Simulation summary

Calculations on B-V₂O₅ (C2/c) with r²SCAN+rVV10 yield a theoretical least direct gap of 1.78 eV. Experimentally, V2O5 (Pmmn) has a smallest direct gap of 2.3 eV (powder, diffuse reflectance).
Calculations on AgAsSe2 (P21/c) with HSE06 hybrid DFT yield a theoretical least direct gap of 1.93 eV. In the lab, AgAsSe2 (rocksalt (B1), Fm-3m) shows a band gap of 0.9 eV.
With HSE06 hybrid DFT, we obtain for TlBCl₄ (P-42₁c) a theoretical least direct gap of 5.80 eV.
Calculations on SrLa₂ON₂ (Immm) with HSE06 hybrid DFT yield a theoretical least direct gap of 1.69 eV, a density of 6.23 g/cm³ and an energy above competing phases of 24 meV/atom.
With r²SCAN+U, we obtain for Na₃FeF₆ (Fm-3m) a theoretical least direct gap of 3.99 eV.
Calculations on BaMnSb₂ (Imm2) with HSE06 hybrid DFT yield a theoretical least direct gap of 0.54 eV.
Calculations on Zn₂GaPN₄ (I-4) with r²SCANh yield a theoretical least direct gap of 4.25 eV, a density of 5.66 g/cm³ and an energy above competing phases of 14 meV/atom.
Calculations on BaSrLu2O5 (P4/mmm) with HSE06 hybrid DFT yield a theoretical least direct gap of 4.04 eV, a density of 7.37 g/cm³ and an energy above competing phases of 88 meV/atom.